Calculated properties

Crystal & Space group & Case & expt. & Method & Remark & Result \\
\hline
ordered PbHf0.5Ti0.5O3 & Imm2 & at 4 GPa & - & HISS+SOC & - & calculated Eg (direct) 3.720 eV \\
RuPd2NiGe2 & P-4m2 & uniaxial [001] strain of +1.5%, laterally clamped & - & GGA-PBEsol & without LO-TO splitting & highest optical phonon frequency at Γ 275 cm^-1 \\
K2TeI6 & Fm-3m & - & - & GGA-PBEsol & - & E_f -0.93 eV per atom \\
ordered Cd0.75Hg0.25Se0.25S0.5Te0.25 & Cm & - & - & GGA-PBEsol & - & K0 51 GPa \\
Ni2AgSn & P6_3/mmc & cell parameters taken from Ni2InSn & - & r²SCAN & - & density of states within about 0.2 eV of the Fermi energy 0.635 states/eV per atom \\
CdZn3S3Se & R3m & - & - & LDA & - & directional harmonic mean hole mass ⟨1/mh*⟩⁻¹ 0.330 m_e; modulus of rigidity (Hill average) 28.89 GPa; VRH-averaged elastic modulus E 76.81 GPa; elastic constant C11 114.5 GPa; elastic constant C12 56.30 GPa \\
SrNiSn2Si & I4mm & - & - & optB86b-vdW & - & density of states within about 0.2 eV of the Fermi energy 0.313 states/eV per atom \\
ThSi2-type YSi2 & - & - & - & HSE & - & density of states within about 0.2 eV of the Fermi energy 0.271 states/eV per atom \\
Pb3Hg3SeTe5 & Pmm2 & - & - & HSE & - & calculated Eg (direct) 1.067 eV \\
ScIrGa2 & Cmcm & at 1.5 GPa & - & HISS & - & lowest q = 0 optical phonon frequency ν_opt (minus sign if imaginary) 73.56 cm^-1 \\
PbGe7 & I-42m & - & - & GGA-PBEsol & - & E_f 0.10 eV per atom \\
ordered Sc0.5In0.25Al0.25N & Pm & under biaxial strain of +1% in the (010) plane & - & r²SCAN & - & longest In–neighbour distance in the first coordination sphere 2.226 Å; ε⊥ (normal to the (010) plane) -0.921 % \\
Y6WO12 & R-3 & under biaxial strain of +3% in the (11-20) plane & unstrained Y6WO12 (Fm-3m): density = 6000 kg/m³; unstrained Y6WO12 (R-3): a = 9.751, c = 9.309 Å (diffraction) & r²SCAN & - & lattice constant c 9.604 Å; volumetric mass density 5.688 g/cm3; avg. NN distance rNN 2.106 Å; distance from oxygen to the closest atom in its first coordination shell 1.924 Å; longest O–neighbour distance in the first coordination sphere 2.336 Å; ε⊥ (normal to the (11-20) plane) -2.465 % \\
CdSiGeO5 & C2/c & - & - & r²SCAN & - & calculated band-gap energy 2.75 eV \\
RbKScF5 & Pmmm & - & - & GGA-PBEsol & - & E_f -3.39 eV per atom \\
ordered CuIn0.5Al0.5O2 & C2/m & - & - & GGA-PBEsol & doubtful & directional harmonic mean hole mass ⟨1/mh*⟩⁻¹ 3.113 m_e \\
MgAl3 & Fmmm & - & - & HSE & - & atomic volume 17.7 A^3/atom \\
LuSbO4 & I4_1/a & - & - & r2SCAN+D3(BJ)-ATM & - & lowest q = 0 optical phonon frequency ν_opt (minus sign if imaginary) 63.29 cm^-1; ⟨ε∞⟩ 4.239; mean long-wavelength refractive index 2.059; double refraction (ne − no) -0.046 \\
ordered Sc0.5In0.25Ga0.25N & Cmmm & - & - & PET-MAD-S 1.6+D3(BJ) (machine-learned potential) & - & atomic volume 11.1 A^3/atom \\
Sr2TlInCl6 & R3 & - & - & r²SCAN & - & max. Γ phonon freq. (computed cell) 233.1 cm^-1 \\
Ti3W & Immm & - & - & TM & - & density of states within about 0.2 eV of the Fermi energy 1.444 states/eV per atom; avg. Fermi velocity vF 2.573 10⁵ m/s \\
Na3BaCa2P2Sb & Amm2 & - & - & r²SCAN & - & volumetric mass density 3.269 g/cm3; avg. NN distance rNN 2.988 Å; lattice parameter a 4.576 Å; length of lattice vector b 13.64 Å; lattice constant c 7.651 Å; Ba–neighbour distance averaged over the 15 closest atoms 3.630 Å \\
La3FeBi & R3m & under biaxial strain of -2% in the (0001) plane & - & HSE12s+SOC & - & calculated band-gap energy 0.00 eV \\
Li6YLuAs4 & C2/m & - & - & GGA-PBEsol & - & E_f -1.00 eV per atom \\